monoclinic hafnium vanadium tin sulfide HfV<sub>2</sub>SnS<sub>8</sub> (space group Pm, no. 6) was studied in HISS (remark: doubtful), where its theoretical electronic band gap equals 0.44 eV.

A sheet of rhombohedral hafnium tin platinum selenide HfSnPtSe<sub>6</sub> (space group R3, no. 146) (2-layer) was studied in rVV10, where its theoretical electronic band gap equals 0.71 eV.

Within r²SCAN+SOC, a (110) slab of tetragonal La<sub>3</sub>ZnIn<sub>2</sub> intermetallic (space group P4/mmm, no. 123) (slab thickness = 10.6 Å) is found to have a theoretical electronic band gap of 0.00 eV.

Within HSE06, a (11-20) film of Ni2CuIn2 (about 8 Å thick (on the ordered crystal's own axes), with Ag for the outermost In) is found to have a theoretical electronic band gap of 0.00 eV.

cubic MnAgCuAl intermetallic (space group F-43m, no. 216) was studied in r²SCAN, where its theoretical electronic band gap equals 0.00 eV.

Within HSE06, a (010) slab of monoclinic MgGeN<sub>2</sub> (magnesium germanium nitride) (space group P2<sub>1</sub>/c, no. 14) (slab thickness = 9.8 Å) is found to have a theoretical electronic band gap of 3.47 eV. Experimentally, MgGeN2 (Pna21) has a band gap of 4.28 eV (film, optical transmittance).

triclinic BiCdAsO<sub>5</sub> (space group P-1, no. 2) was studied in r²SCAN, where its theoretical electronic band gap equals 3.58 eV.

Within GW (G0W0 from r²SCAN), hexagonal SrTe (strontium monotelluride) (space group P6<sub>3</sub>/mmc, no. 194) is found to have a theoretical electronic band gap of 3.12 eV. Measurements on SrTe (Fm-3m) find a smallest direct gap of 3.6 eV (optical spectroscopy).

Within HSE06, a (100) slab of tetragonal titanium cobalt germanide TiCoGe<sub>2</sub> (space group P4/nmm, no. 129) (slab thickness = 5.5 Å) is found to have a theoretical electronic band gap of 0.00 eV.

Within rev-vdW-DF2, a (001) slab of orthorhombic Nb<sub>6</sub>Mo<sub>5</sub>Ru intermetallic (space group Immm, no. 71) (slab thickness = 6.8 Å) is found to have a theoretical electronic band gap of 0.00 eV.

Within r²SCAN, the (11-20) surface of InGa3AsSb3 (space group R3m) (8.6 Å film) is found to have a theoretical electronic band gap of 1.01 eV.

Within r²SCAN+SOC, tetragonal ZnLaSn intermetallic (space group I4/mmm, no. 139) is found to have a theoretical electronic band gap of 0.00 eV.